Within SevenNet-l3i5 (machine-learned potential), the La2Pd6Al (10-10) surface [P-3m1] (thickness t = 14.9 Å) is found to have a surface energy per unit area of 0.9 J/m2.
Ni7Al3 [C2/m] was studied in r²SCAN, where its ΔHf equals -0.5 eV/atom.
the CeTeCl (001) surface [P4/nmm] (thickness t = 8.1 Å) was studied in HSE06 (remark: doubtful: it includes the strain energy of another functional's geometry), where its surface energy per unit area equals 0.3 J/m2.
Within r²SCAN, Cs2TeCl4Br2 [I4/mmm] is found to have a ΔHf of -1.5 eV/atom.
Zr2Ti4NbN7 [R-3m] was studied in PET-OMAD-S (machine-learned potential), where its ΔHf equals -1.8 eV/atom.
the Rb2Pd3S4 (010) surface [Fddd] (thickness t = 5.4 Å) was studied in HSE06, where its ionization potential equals 3.9 eV.
Within HSE06, a (10-10)-oriented slab of Ti2NiAl3 (~9 Å thick, indexed on the ordered crystal's axes, outermost Al replaced by Pt) (remark: doubtful) is found to have an E_vac − EF of 4.1 eV.
Within GW (G0W0@PBEsol), the Cu2SiO3 (110) surface [Cmc2_1] (thickness t = 4.7 Å) is found to have a computed energy gap of 3.5 eV.
the BaThSb2 (11-20) surface [R-3m] (thickness t = 9.2 Å) was studied in HISS, where its ionization potential equals 4.0 eV.
Within r²SCAN, RbK3Sn2I12 [P1] is found to have a mass density of 4.192 g/cm³, a mean NN distance of 3.051 Å, an a of 8.082 Å, a lattice constant b of 8.369 Å, a unit cell dimension c of 11.50 Å and a mean interatomic distance between potassium and its 8 nearest neighbouring atoms of 3.738 Å.
the TaW4 (100) surface [I4/m] (thickness t = 10.7 Å) was studied in LDA, where its E_vac − EF equals 4.2 eV.
the BaCaAs2 (11-20) surface [P-6m2] (thickness t = 14.2 Å) was studied in r²SCAN (remark: doubtful: the k-mesh, or the interpolation on it, may be too coarse), where its smallest interatomic separation equals 2.534 Å.
Within r2SCAN+D3(BJ), a nanosheet of SnSb3Te6 [Cm] (2L) is found to have an E_vac − EF of 4.9 eV.
Within HSEsol, the (100) surface of In2PSb [C2] (10.9 Å film) (remark: doubtful: the k-mesh, or the interpolation on it, may be too coarse) is found to have a computed energy gap of 1.3 eV.
Within r2SCAN+SOC, IrRh2In3 [Cmmm] is found to have a computed energy gap of 0.0 eV.
The (001) surface of TaPt2Pd [Pmmn] (14.5 Å film) was studied in HISS, where its computed energy gap equals 0.0 eV.
Within PBEsol, a neutral Se vacancy (5-fold site) in RbKSe5 [Cm] (calculated in a cell of 28 atoms) is found to have a computed maximum bandgap in the neighbourhood of the Fermi energy of 0.769 eV and a computed energy gap between occupied and unoccupied states of 0.769 eV.
the TeSe (001) surface [P2_12_12_1] (thickness t = 11.2 Å) was studied in HSE06 (remark: doubtful: this k-mesh is coarse for a metal), where its CBM depth below vacuum equals 3.9 eV.
Within MACE-MPA-0 (machine-learned potential), RbKNaReO4 [I-4] is found to have a ΔHf of -1.8 eV/atom.
the Fe2Sn13 (100) surface [P-1] (thickness t = 13.6 Å) was studied in HSE06 (remark: doubtful: it includes the strain energy of another functional's geometry), where its surface energy per unit area equals 0.4 J/m2.
The (10-10) surface of Au7Ag2 [P-31m] (8.6 Å film) was studied in LDA (remark: doubtful), where its DOS within ~0.2 eV of EF equals 0.203 states/eV per atom.
Zr2HfTaC2N2 [C2/m] was studied in r²SCAN, where its a equals 10.73 Å, its lattice constant b equals 3.234 Å, its unit cell dimension c equals 11.21 Å, its mass density equals 10.29 g/cm³, its mean NN distance equals 2.257 Å and its angle β between the conventional lattice vectors a and c equals 100.0 deg.
Within HSE06, a Na atom occupying a Ca lattice site in CaSnO3 [R-3] (1-in-8 replacement) is found to have a computed maximum bandgap in the neighbourhood of the Fermi energy of 4.438 eV, a computed energy gap between occupied and unoccupied states of 0.141 eV, a net magnetic moment of the simulation cell (spin only) of 1 μ_B and a highest spin magnetic moment among all atomic sites of 0.111 μ_B. Experimentally, undoped CaSnO3 (R-3) has a band gap of 4.4 eV (powder, optical absorption).
A nanosheet of HfTiSnS6 [Cm] (1L) was studied in HISS, where its ionization potential equals 7.4 eV.